{"formula": "spinel trisilicon tetranitride", "case": "uniaxial strain ∥ [110]: +1.6%", "xc": "r2SCAN0", "calculated band gap [eV]": 5.63, "experiment": "unstrained Si3N4 (cubic spinel, Fd-3m): band gap = 4.8 eV (powder, soft X-ray absorption and emission spectroscopy)"}
{"formula": "monoclinic V₂NiS₄", "sg": "C2/m", "xc": "DFT-HSE06", "remark": "doubtful: a missing or small moment may come from starting with too little spin, or none", "calculated band gap [eV]": 0.00}
{"formula": "MnFe5In4", "sg": "P4/mmm", "xc": "DFT-PBEsol", "calculated band gap [eV]": 0.00}
{"formula": "tetragonal sodium lanthanum titanate (NaLaTi₂O₆)", "sg": "P4/mmm", "xc": "r2SCANh", "calculated band gap [eV]": 3.25}
{"formula": "Mg3Y3AuSi2", "sg": "P-62m", "xc": "r2SCAN-L", "calculated band gap [eV]": 0.00}
{"formula": "rhombohedral Ge₆SnSe₈", "sg": "R-3", "xc": "DFT-HSE06", "calculated band gap [eV]": 0.87}
{"formula": "rhombohedral Zr₂TiV₂N₅", "sg": "R3m", "xc": "SCAN+rVV10", "calculated band gap [eV]": 0.00}
{"formula": "Pb4SSe2Te", "sg": "Cmme", "xc": "MN12-SX", "calculated band gap [eV]": 0.90}
{"formula": "orthorhombic PtTaSi", "sg": "Pnma", "case": "+1.5% (001) biaxial strain, out-of-plane dimension fixed", "xc": "HSE12", "calculated band gap [eV]": 0.00}
{"formula": "orthorhombic Sn₂Cu₃Ag₃", "sg": "Pmmm", "xc": "DFT-PBEsol", "calculated band gap [eV]": 0.00}
{"formula": "rhombohedral Ni₄Ti₃Mg", "sg": "R-3m", "xc": "AM05", "calculated band gap [eV]": 0.00}
{"formula": "α-hexalithium uranate", "xc": "DFT-PBEsol", "calculated band gap [eV]": 2.21}